DFT results

Calculations on Al2CoIr2FeZr2 (space group No. 115) (+1.5% uniaxial strain along [001]) with DFT (PBEsol) yield an average volume per atom of 15 Å³/atom.
With rVV10, we obtain for C4H6N2Te2Ge (space group No. 59) (at 2 GPa) (remark: doubtful: the cell isn't fully relaxed) an average volume per atom of 14 Å³/atom.
With DFT (r2SCAN), we obtain for NiCoCaSi2 (space group No. 82) an average volume per atom of 15 Å³/atom.
With DFT (r2SCAN), we obtain for Ni5B2 (space group No. 65) (remark: doubtful) an average volume per atom of 9 Å³/atom.
With DFT (r2SCAN), we obtain for AlInPSb (space group No. 26) an average volume per atom of 27 Å³/atom.
Calculations on Al2Ga4NSb5 (space group No. 6) with DFT (PBEsol) yield an average volume per atom of 25 Å³/atom.
Calculations on Ge4Sb2S7 (space group No. 166) with r2SCAN+rVV10 yield an average volume per atom of 21 Å³/atom.
Calculations on SnInCuTeSe3 (space group No. 1) (-1.2% uniaxial strain along [010]) with PET-OMat-S (machine-learned potential) yield an average volume per atom of 29 Å³/atom.
Calculations on Ag4AlGa (space group Pmc21) with hybrid DFT (HSE06) yield an average volume per atom of 17 Å³/atom.
Calculations on C9H5N (space group No. 2) with HSE06+D3(BJ) yield an average volume per atom of 11 Å³/atom. When C9H5N (P-1) is measured, the volume is 11.28 Å³/atom (120 K, diffraction).
With DFT (PBEsol), we obtain for Hf2MnCo3 (space group R-3m) (-1% biaxial strain in the (0001) plane) an average volume per atom of 13 Å³/atom.
With DFT (r2SCAN), we obtain for Nb11Ti (space group No. 65) (-1% uniaxial strain along [100]) an average volume per atom of 18 Å³/atom.